gadolinium silicide (GdSi) (space group Pnma, no. 62)
functional: r2SCAN meta-GGA
E_f: -0.84 eV atom⁻¹

rhombohedral S (space group R-3)
functional: BEEF-vdW
a-axis length: 11.420 Å
unit-cell parameter c: 4.742 Å
experimental value: a = 10.818, c = 4.28 Å (rhombohedral S6, hexagonal axes)

tetragonal spinel NbZnLiO₄ (space group P4₃22, no. 95)
functional: r2SCAN+rVV10
calculated E_gap: 3.42 eV

PbAlO(BO3) (space group Pnma)
functional: r2SCAN meta-GGA
isotropic modulus of rigidity: 53.4 GPa
effective isotropic Young modulus Y: 133 GPa
Poisson's ratio (polycrystalline average): 0.245
c11: 87.7 GPa
c12: 38.0 GPa
c13: 84.5 GPa

LiCsSO₄ (space group Pnma, no. 62)
functional: DFT (PBEsol)
E_f: -1.98 eV atom⁻¹

inverse spinel Fe₂MgO₄ (space group Imma, no. 74)
functional: r2SCANh
compression modulus: 190 GPa
experimental value: Fe2MgO4 (spinel, Fd-3m): bulk modulus = 170.5 GPa (300 K, powder XRD equation of state)

bcc W
functional: HSE06+D3
compression modulus: 357 GPa
experimental value: bulk modulus = 323.2 GPa (300 K)

rock-salt BaO (space group Fm-3m), on the r2SCAN structure
functional: G0W0 from HSE06
calculated E_gap: 4.30 eV
experimental value: band gap = 3.9 eV

A15 SnV₃ (space group Pm3̄n, no. 223)
functional: r2SCAN meta-GGA
average volume per atom: 16.0 Å³ per atom
experimental value: volume = 14.99 Å³/atom (diffraction)

beryllium telluride (BeTe) (space group F4̄3m, no. 216)
functional: PBE0
calculated Eg^dir: 5.15 eV
experimental value: smallest direct gap = 4.2 eV

skutterudite Fe₄CeP₁₂
functional: r2SCAN+rVV10
cohesive energy E_coh: 4.54 eV atom⁻¹

tetragonal Nb₅Ge₃
functional: r2SCAN+rVV10
average volume per atom: 16.5 Å³ per atom